First-principles data

Measurements on MoO3 (Pnma) find a = 13.853, b = 3.696, c = 3.961 Å (293 K, diffraction, on the paper's own axes). Measurements on unstrained MoO3 (Pnma) find a density of 4.696 g/cm³ (299 K). According to r2SCAN+rVV10, α-MoO3 (space group Pnma) (+1.6% biaxial strain in the (010) plane) has a lattice parameter along the a axis of 13.90 Å, a lattice parameter b of 3.669 Å, a unit-cell edge length c of 3.965 Å, a density of 4.728 g/cc, an average nearest-neighbour interatomic distance of 1.758 Å and a shortest bond length from O to its first coordination sphere of 1.675 Å.
At the PBEsol level, orthorhombic PdFeOTe (space group Pmmn, No. 59) (parallel spin alignment) shows a lattice parameter along the a axis of 3.876 Å, a lattice parameter b of 3.876 Å, a unit-cell edge length c of 8.275 Å, a density of 8.169 g/cc and an average nearest-neighbour interatomic distance of 2.328 Å.
According to r²SCAN, tetragonal FeCo15Ni4 (space group P4/mmm, No. 123) (at a pressure of 5 GPa) has a lattice parameter along the a axis of 3.479 Å, a unit-cell edge length c of 17.38 Å, a density of 9.274 g/cc, an average nearest-neighbour interatomic distance of 2.446 Å, a shortest bond length from Fe to its first coordination sphere of 2.460 Å and a longest Fe bond length in the first coordination shell of 2.494 Å.
Experimentally, SrCu2O2 (I41/amd) has a = 5.469, c = 9.826 Å (powder) and a density of 5.54 g/cm³ (single crystal, X-ray density, X-ray diffraction). At the HSE06 level, tetragonal SrCu2O2 (space group I4_1/amd, No. 141) shows a lattice parameter along the a axis of 5.511 Å, a unit-cell edge length c of 9.834 Å, a density of 5.487 g/cc and an average nearest-neighbour interatomic distance of 1.968 Å.
According to r²SCAN, orthorhombic ZrMoSi (space group Pnma, No. 62) ((100)-plane biaxial strain: +2%) has a lattice parameter along the a axis of 6.875 Å, a lattice parameter b of 3.596 Å, a unit-cell edge length c of 8.383 Å, a density of 6.899 g/cc, an average nearest-neighbour interatomic distance of 2.621 Å and a shortest bond length from Zr to its first coordination sphere of 2.752 Å.
In experiments on AgBi2S3Cl (P21/m), a = 7.765, b = 3.999, c = 10.829 Å (X-ray diffraction, on the paper's own axes). According to PBEsol, monoclinic AgBi2S3Cl (space group P2_1/m, No. 11) ((001)-plane biaxial strain: +2%) has a lattice parameter along the a axis of 7.796 Å, a lattice parameter b of 4.047 Å, a unit-cell edge length c of 10.45 Å, a density of 6.805 g/cc, an average nearest-neighbour interatomic distance of 2.661 Å and a shortest bond length from Bi to its first coordination sphere of 2.587 Å.
According to r²SCAN, rhombohedral SnSi8C (space group R3m, No. 160) (uniaxial [11-20] strain of -0.8%) has a lattice parameter along the a axis of 3.785 Å, a unit-cell edge length c of 47.05 Å, a density of 3.050 g/cc, an average nearest-neighbour interatomic distance of 2.248 Å, a shortest bond length from Sn to its first coordination sphere of 2.480 Å and a longest Sn bond length in the first coordination shell of 2.581 Å.
As measured, unstrained BaAgBi (P63/mmc) has a = 4.953, c = 9.146 Å (diffraction). At the PBEsol level, BaAgBi (space group P63/mmc) (+1.5% biaxial strain in the (11-20) plane) shows a lattice parameter along the a axis of 4.966 Å, a unit-cell edge length c of 9.259 Å, a density of 7.721 g/cc, an average nearest-neighbour interatomic distance of 3.112 Å, a shortest bond length from Ba to its first coordination sphere of 3.650 Å and a longest Ba bond length in the first coordination shell of 3.714 Å.
In the lab, In6S7 (P21/m) shows a = 9.088 Å (on the paper's own axes). At the r²SCAN level, monoclinic In6S7 (space group P2_1/m, No. 11) shows a lattice parameter along the a axis of 9.168 Å, a lattice parameter b of 3.909 Å, a unit-cell edge length c of 17.38 Å, a density of 4.979 g/cc, an average nearest-neighbour interatomic distance of 2.606 Å and an angle between the a and c axes of the conventional cell of 102.0 °.
According to r²SCAN, hexagonal Ti3ZrBi2P2 (space group P-6m2, No. 187) has a lattice parameter along the a axis of 3.726 Å, a unit-cell edge length c of 26.08 Å, a density of 7.569 g/cc, an average nearest-neighbour interatomic distance of 2.596 Å, a shortest bond length from Bi to its first coordination sphere of 2.913 Å and a longest Bi bond length in the first coordination shell of 3.020 Å.
At the PBEsol level, tetragonal Ir5CoAl4 (space group P4/mmm, No. 123) ((001)-plane biaxial strain: +1%) shows a lattice parameter along the a axis of 3.001 Å, a unit-cell edge length c of 14.82 Å, a density of 14.04 g/cc, an average nearest-neighbour interatomic distance of 2.570 Å, a shortest bond length from Al to its first coordination sphere of 2.551 Å and a longest Al bond length in the first coordination shell of 3.015 Å.
According to r²SCAN, rhombohedral Ga7P2Bi2Sb3 (space group R3m, No. 160) (at a pressure of 8 GPa) has a lattice parameter along the a axis of 4.086 Å, a unit-cell edge length c of 70.48 Å, a density of 6.516 g/cc, an average nearest-neighbour interatomic distance of 2.457 Å, a shortest bond length from Sb to its first coordination sphere of 2.527 Å and a longest Sb bond length in the first coordination shell of 2.575 Å.
At the HSE06+D3 level, trigonal TiPt2S3Se3 (space group P3m1, No. 156) ((0001)-plane biaxial strain: -0.8%) shows a lattice parameter along the a axis of 3.539 Å, a unit-cell edge length c of 17.10 Å, a density of 6.906 g/cc, an average nearest-neighbour interatomic distance of 2.427 Å, a shortest bond length from Pt to its first coordination sphere of 2.383 Å and a longest Pt bond length in the first coordination shell of 2.456 Å.
At the HSE06 level, monoclinic Ca2Si3O8 (space group C2/m, No. 12) shows a lattice parameter along the a axis of 11.01 Å, a lattice parameter b of 5.580 Å, a unit-cell edge length c of 4.667 Å, a density of 3.597 g/cc, an average nearest-neighbour interatomic distance of 1.834 Å and an angle between the a and c axes of the conventional cell of 109.6 °.
At the r²SCAN level, Nb3Pd (space group Pm-3n) shows a lattice parameter along the a axis of 5.175 Å, a density of 9.231 g/cc and an average nearest-neighbour interatomic distance of 2.664 Å.
When LuVO4 (zircon-type, I41/amd) is measured, the density is 6.266 g/cm³ (single crystal, 296 K, X-ray density, single-crystal X-ray diffraction). According to r²SCAN, scheelite-type LuVO4 has a lattice parameter along the a axis of 4.981 Å, a unit-cell edge length c of 11.00 Å, a density of 7.053 g/cc, an average nearest-neighbour interatomic distance of 1.825 Å, a shortest bond length from V to its first coordination sphere of 1.729 Å and a longest V bond length in the first coordination shell of 1.729 Å.